At the r²SCAN+D4 level, Se2Cl2 [Pbcn] shows a volume of 28.9 Å³ per atom. Experiment gives Se2Cl2 (P21/c) a volume of 29.72 Å³/atom (diffraction).